DFT results

PbMnTeO6 (P312) | r²SCAN+U | maximum magnetic moment on an individual atom: 2.63 Bohr magnetons | μ_0M: 0.00 T | E(lowest non-FM order) − E(FM): -4 meV per magnetic atom
silicon tetrafluoride (#217) | r²SCAN+D4 | volume per atom: 14.8 Å³ per atom; vs observed: volume = 15.83 Å³/atom (diffraction)
NaSrI3 (P3m1), no spin | r²SCAN+rVV10 | volume per atom: 41.9 Å³ per atom
Mn₄RuB₂P (#140) | r²SCAN | net spin moment: 1.43 μB/atom
Li₂ZnHfO₄ (#119) | PBE0 | net spin moment: 0.00 μB/atom
W₂IrB₆ (#12), NSP calculation | r²SCAN | bulk modulus K: 310 GPa
CdGa₄Sb₄Te (#44) | r²SCAN | crystallographic density D_x: 5.56 g/cc | energy above the convex hull of competing phases: 31 meV/atom | E_coh: 2.76 eV per atom
RbCd₂Bi₂ (#62) | DFT-LDA | volume per atom: 31.2 Å³ per atom
LiCo₂S₂ (#115) | r²SCAN | volume per atom: 16.3 Å³ per atom
Mg4ZnS5 (P3m1) | r²SCAN+rVV10 | net spin moment: 0.00 μB/atom
LiReO₂F₄ (#20) | HSE | computed band-gap energy: 4.74 eV
Sm₃Tl₅ (#63) | r²SCAN | volume per atom: 27.7 Å³ per atom